baddeleyite-type TaNO, +0.75% axial strain in the [100] direction
functional: HSE06@PBE
computed band gap: 3.34 eV
observed: unstrained TaNO (P21/c): band gap 2.4 eV (powder, diffuse reflectance)